DFT results

Calculations on iron palladium (P63/mmc, hexagonal) ((0001) biaxial strain, ε = +1%) with PBEsol yield a volume of 13.4 Å³ per atom.
Calculations on Ta2I (C2/m) with PBEsol yield a volume of 20.4 Å³ per atom.
Measurements on AlH3 (Pnnm) find a volume of 9.52 Å³/atom (293 K, diffraction). Calculations on alane (R-3c, rhombohedral) with WC yield a volume of 8.0 Å³ per atom.
With Stillinger-Weber (force field), we obtain for CdHg4S5 (Imm2, orthorhombic) a volume of 25.1 Å³ per atom.
Calculations on CCu3Se (Amm2, orthorhombic) (uniaxial strain ε = -1.6% along [010]) with PBE yield a volume of 13.0 Å³ per atom.
With PBE, we obtain for HfO6PbSr2 (P4/mmm, tetragonal) a volume of 14.9 Å³ per atom.
Calculations on Be12Zr (I4/mmm) with PET-OMAD-S (machine-learned potential) yield a volume of 9.0 Å³ per atom.
With r²SCAN, we obtain for MoAg (Pm-3m) a volume of 16.4 Å³ per atom.